CaMgGa3 in I-4m2, (110) surface by r2SCAN → work function φ 3.9 eV
Ag13Zn2 in C2/m by r2SCAN → ρ 10.07 g cm⁻³, E_hull (compound itself excluded from the hull) 9 meV/atom, cohesive energy per atom 2.69 eV atom⁻¹, N(E_F) 0.27 per eV per atom
HP-Bi2O3 in P31c by r2SCAN → incompressibility 42 GPa; vs experimental value: bulk modulus = 32.8 GPa (equation of state from high-pressure diffraction)
InGeTe3 in R-3, No. 148 by r2SCAN → computed bandgap 0.9 eV
Fe2Pd5 in C2/c by r2SCAN → maximum on-site magnetic moment 3.48 μ_B, magnetization 0.96 T, abs((N_↑ − N_↓)/(N_↑ + N_↓)) at E_F 66 %, energy by which FM order is favored over the best competing order 47 meV per magnetic atom
GdBiSe3 in R3m, No. 160 by r2SCAN+rVV10 → E_form -1.2 eV atom⁻¹
Bi10Te3 in R-3m by r2SCAN → average volume per atom 37 Å³/atom
BaCaFeN2 in C2/m, No. 12 by r2SCAN → average volume per atom 20 Å³/atom
HfHg7As16 in P1, No. 1 by HSE06 → computed bandgap 0.0 eV
Pb8PdSn7Te16 in Cm, No. 8 by r2SCAN → E_form -0.3 eV atom⁻¹
BeSiAsP in Cc, No. 9 by the study of doping limits (r2SCAN, against HSE06's band edges) → n-type doping limit (E_CBM − E_F) -0.004 eV, E_F − E_V at the p-type doping limit -0.17 eV
Pt3Te8 in R-3, (11-20) surface by r2SCAN+rVV10 → surface energy γ 0.5 J/m^2
Zr5Se4(210) surface in I4/m, No. 87 by r2SCAN → work function φ 3.3 eV
Hg2CdI6 in C2/c, No. 15, neutral iodine vacancy (VI), I-rich limit by r2SCAN+rVV10 → energy of formation 1.7 eV
ZrSnO4 in I41/a, (001) surface by r2SCAN+rVV10 → ionisation energy 7.7 eV
Ag2CdZn3Ga2S8 in P1, No. 1 by r2SCAN+rVV10 → G-modulus 25 GPa, E 66 GPa
HgZn4Te5 in R3m by HSE06+D3 → E_form -0.5 eV atom⁻¹
Ca2BeAsP in Cmc21 by r2SCAN+rVV10 → elongation of the Wulff shape 1.015, Wulff shape flatness 1.03, percentage of total facet area from the dominant form in the equilibrium morphology 22 %, Wulff-shape surface energy Σγ_hkl A_hkl/ΣA_hkl 0.98 J/m^2, formation energy at a particle size of 5 nm -0.936 eV atom⁻¹, equilibrium crystal shape (ECS) sphericity Ψ 0.96
Tm2Rh3Al9H2 in Cmcm, No. 63, without spin polarization by r2SCAN (remark: 4f levels left out) → computed bandgap 0.0 eV
ThCoC2(100) surface in Amm2, No. 38, without spin polarization by r2SCAN → work function φ 2.6 eV
BaMg5Ga2 in Immm, No. 71 by r2SCAN → average volume per atom 25 Å³/atom
Hf2Ti3C4(010) surface in C2/m, No. 12, slab: large by the study of adsorption in BEEF-vdW (on RPBE's structures) → BEEF-vdW error estimate for E_ads(Cl) 0.26 eV
yavapaiite-type BaGe(PO4)2 in C2/m by r2SCAN+rVV10 → elongation of the Wulff shape 1.08, Wulff shape flatness 1.227, percentage of total facet area from the dominant form in the equilibrium morphology 53 %, Wulff-shape surface energy Σγ_hkl A_hkl/ΣA_hkl 0.93 J/m^2, formation energy at a particle size of 5 nm -2.514 eV atom⁻¹, equilibrium crystal shape (ECS) sphericity Ψ 0.89
Na2MoO4 in Fd-3m, No. 227 by HSE06 → computed bandgap 6.1 eV; vs experimental value: optical gap = 4.57 eV (absorption edge from [F(R)hv]^2 plot, UV-Vis diffuse reflectance)